Simulation summary

At the DFT (PBEsol) level, Au4AgAl [C2/m] (on the lattice of Au4AgSn) shows an electronic density of states near the Fermi level (within about 0.2 eV) of 0.338 states/eV per atom.
At the DFT-LDA level, intermetallic CoPt<sub>2</sub>Pd [P4/mmm] (magnetic ordering: 90° spiral) shows a total magnetic moment per atom of 0.00 μB per atom.
At the HSE06 hybrid DFT level, HfFe2O [Cmmm] (spins up-up-down) shows a highest spin magnetic moment among all atomic sites of 3.128 μB.
At the SevenNet-l3i5 (machine-learned potential) level, SrAg<sub>2</sub>IrF<sub>8</sub> (strontium silver iridium fluoride) [P2/m] (remark: doubtful: it relaxed to a cell whose proportions differ from the given one's by over 8%) shows a mean atomic volume of 16.4 Å^3/atom.
At the r2SCAN-L level, intermetallic Fe<sub>3</sub>Pt<sub>2</sub>PdNi<sub>6</sub> [Pmm2] (at 7.5 GPa) shows an electronic density of states near the Fermi level (within about 0.4 eV) of 0.810 states/eV per atom, a spin polarisation in the vicinity of the Fermi level of -61.23 % and a highest spin magnetic moment among all atomic sites of 3.053 μB.
According to MGGAC, intermetallic Ni<sub>8</sub>Al [I4/mmm] has a computed band-gap energy of 0.00 eV.
At the AM05 level, intermetallic Cu<sub>2</sub>NiSn [R3m] (remark: doubtful: it includes the strain energy of another functional's geometry) shows an enthalpy of formation of -0.04 eV per atom. Experimentally, Cu2NiSn (alloy, Fm-3m) has a formation enthalpy of -56.39 kJ/mol (298 K, tin solution drop calorimetry).
At the SCAN level, intermetallic Rh<sub>2</sub>MnIn [P4/mmm] shows a total magnetic moment per atom of 1.14 μB per atom.
At the MACE-MPA-0 (machine-learned potential) level, FeAg<sub>2</sub>Se<sub>2</sub>O<sub>6</sub> [R-3m] (remark: not the ground state) shows a mean atomic volume of 14.2 Å^3/atom.
According to BEEF-vdW, intermetallic Pt<sub>3</sub>Cu<sub>5</sub> [I-4m2] has a computed band-gap energy of 0.00 eV.
At the DFT (PBEsol) level, intermetallic BaIn<sub>6</sub>Sn<sub>2</sub> [P4/mmm] shows a mean atomic volume of 28.6 Å^3/atom.
According to rev-vdW-DF2, W<sub>3</sub>TiSe<sub>8</sub> (tungsten titanium selenide) [P-6m2] has an electronic density of states near the Fermi level (within about 0.4 eV) of 0.193 states/eV per atom.
At the SCAN+rVV10 level, Ga<sub>4</sub>InPSb<sub>4</sub> [I-4] (remark: doubtful: the gap is so narrow that the bands may be inverted) shows a m<sub>h</sub>* (harmonic average over directions) of 0.045 mₑ.
At the HSE06 hybrid DFT level, La<sub>3</sub>RhTe<sub>2</sub> (lanthanum rhodium telluride) [I4/mmm] shows a computed band-gap energy of 0.00 eV.
According to SevenNet-l3i5 (machine-learned potential), intermetallic Ti<sub>6</sub>W<sub>5</sub>Rh [Immm] has a bulk modulus K of 190 GPa.
According to EV93, Ag<sub>2</sub>SbAlSe<sub>4</sub> [Ama2] (remark: doubtful: the gap is so narrow that the bands may be inverted) has a m<sub>h</sub>* (harmonic average over directions) of 0.517 mₑ.
According to r2SCAN meta-GGA, KGaBr<sub>6</sub> (potassium gallium bromide) [P1] has a longest K bond length in the first coordination shell of 3.885 Å.
According to DFT (PBEsol), Cs<sub>2</sub>SnPbSe<sub>6</sub> (cesium tin lead selenide) [P1] (under biaxial strain of +2% in the (001) plane, other dimensions fixed) has a m<sub>h</sub>* (harmonic average over directions) of 1.690 mₑ, a strain energy of 2.966 meV per atom and an average in-plane stress (σ<sub>xx</sub> + σ<sub>yy</sub>)/2 (tensile > 0) of 0.679 GPa.
At the PBEsol+SOC level, CeSeF [P6<sub>3</sub>/mmc] (constrained to the CeSF lattice) shows an electronic density of states near the Fermi level (within about 0.2 eV) of 2.850 states/eV per atom, a highest spin magnetic moment among all atomic sites of 0.783 μB and a largest orbital moment magnitude on any atom of 0.854 μB.
At the DFT-LDA level, ZrTi2SnSe8 [P2] (remark: doubtful: it includes the strain energy of another functional's geometry) shows an enthalpy of formation of -0.93 eV per atom.
According to HSE06 hybrid DFT, intermetallic MgYPd [P6<sub>3</sub>/mmc] (remark: doubtful: it includes the strain energy of another functional's geometry) has an E − E(P-62m) of 81.57 meV per atom.
At the r2SCAN meta-GGA level, SnGeO3 [Cmcm] shows an enthalpy of formation of -1.49 eV per atom.
At the OFR2 level, Ti<sub>2</sub>ZrRuN<sub>4</sub> (titanium zirconium ruthenium nitride) [P-6m2] (at 6 GPa) shows an electronic density of states near the Fermi level (within about 0.2 eV) of 0.696 states/eV per atom.
At the DFT (PBEsol) level, intermetallic TaIr<sub>7</sub> [Fm-3m] shows a mean atomic volume of 14.4 Å^3/atom.